DFT results

Calculations on Sr₃Sc₂O₇ (I4/mmm) with HSE06 yield a calculated energy gap of 0.0 eV.
With GGA-PBEsol, we obtain for Ag₂W₃Mo₃O₁₆ (C2) a calculated energy gap of 0.0 eV.
With r²SCAN+D3(BJ), we obtain for BaSeSO₆ (R3) a C33 of 10.51 GPa, a C44 of 2.28 GPa, a maximum zone-centre vibrational frequency of the computational cell of 1217 cm-1, an energy of mixing ΔE_mix (reference states: BaS₂O₆ and BaSe₂O₆, both in space group R3) of 0.677 meV atom⁻¹, a Hill-averaged Poisson ratio of 0.296 and an isotropic aggregate V_P of 2.031 km s⁻¹.
With r²SCAN, we obtain for Ag₃In₂GaS₆ (C2/m) a mean electronic dielectric constant ε_∞ of 6.651 and a static refractive index n(0) averaged over directions of 2.579.
Calculations on NaIrSe2 (R-3m) with GAM yield a calculated energy gap of 0.8 eV.
Calculations on WPtCu (I4mm) with GGA-PBEsol (remark: without LO-TO splitting) yield a highest phonon wavenumber at q = 0 (without LO–TO splitting) of 241 cm-1.
Calculations on ScBiSe₃ (P2₁/m) with GGA-PBEsol yield a cell length a of 6.642 Å, a b-axis lattice constant of 3.952 Å, a c of 10.52 Å, a ρ_calc of 6.015 g cm⁻³, a ⟨d_NN⟩ of 2.715 Å and a ∠(a, c) of the conventional cell of 101.1 °.
Calculations on LuCoH6 (R-3m) (+0.75% biaxial strain in the (0001) plane) with GGA-PBEsol yield a strain energy of 0.520 meV atom⁻¹ and an average in-plane normal stress (+ tensile, − compressive) of 1.636 GPa.
Calculations on Sn2HfSiO6 (R3) with sX-LDA yield an electron band mass of 0.92 mₑ.
With PET-MAD-S 1.6 (machine-learned potential), we obtain for Ba₂LaNbO₆ (C2/m) (+1% uniaxial strain parallel to [100]) a strain energy of 0.718 meV atom⁻¹ and a stress along the uniaxial loading direction (positive for tension) of 1.423 GPa.
Calculations on CsBe₄P₃ (P4/mmm) (+2% uniaxial strain parallel to [100]) with LAK yield a strain energy of 3.266 meV atom⁻¹ and a stress along the uniaxial loading direction (positive for tension) of 2.989 GPa.
With GW (G0W0 from r²SCAN), we obtain for Ca3Al2As4 (C2/c) a calculated energy gap of 2.0 eV.
Calculations on InGaSe3 (P21/m) with rVV10 yield a cell length a of 6.960 Å, a b-axis lattice constant of 3.971 Å, a c of 10.63 Å, a ρ_calc of 4.952 g cm⁻³, a ⟨d_NN⟩ of 2.524 Å and a ∠(a, c) of the conventional cell of 105.8 °.
Calculations on MgHg3Te4 (P-43m) with PET-OMAD-S (machine-learned potential) yield a volume of 34 Å^3/atom.
With HSE06+D3, we obtain for N (C222₁) (pressure: 2 GPa) a calculated energy gap of 9.0 eV. In experiments on N2 (Pa-3), the optical gap is 8.5 eV (film, 6 K, VUV absorption).
Calculations on CdZn₂Te₃ (Cc) (-0.75% (001) biaxial strain) with GGA-PBEsol yield a volume of 30 Å^3/atom.
Calculations on SrZnSi (P63/mmc) (on the lattice of BaZnSi) with r²SCAN yield a ⟨d_NN⟩ of 2.847 Å and a Sr-site bond length averaged over the 12 nearest neighbours of 3.516 Å.
With r²SCAN, we obtain for SrAg₂GaGe (I4mm) a N(E) within ~0.2 eV of E_F of 0.377 states/eV per atom, a G_VRH of 31.45 GPa, a Hill Young's modulus E_H of 81.53 GPa, a C11 of 118.9 GPa, a C12 of 20.84 GPa and a C13 of 54.37 GPa.
Calculations on In6P3AsSb2 (P3m1) with r²SCAN+D3(BJ)-ATM+SOC yield a volume of 29 Å^3/atom.
Calculations on ilmenite MgTiO₃ (-3% uniaxial strain parallel to [0001]) with r²SCAN yield a calculated direct gap E_g,dir of 4.057 eV. As measured, unstrained MgTiO3 (R-3) has a band gap of 3.7 eV (298 K).
With r²SCAN+D3(BJ), we obtain for HfZrS₄ (C2/m) (-4.5% strain along the [010] axis, no transverse cell relaxation) a strain energy of 23.61 meV atom⁻¹ and a stress along the uniaxial loading direction (positive for tension) of -7.520 GPa.
With r²SCAN, we obtain for LuCuS2 (P3m1) a calculated direct gap E_g,dir of 2.302 eV.
Calculations on SrAgBi (P6₃mc) with GGA-PBEsol yield a cell length a of 4.884 Å, a c of 8.198 Å, a ρ_calc of 7.933 g cm⁻³ and a ⟨d_NN⟩ of 3.015 Å.
With r²SCAN, we obtain for ScBiO3 (C2/m) a total (electronic + ionic) dielectric constant of 25.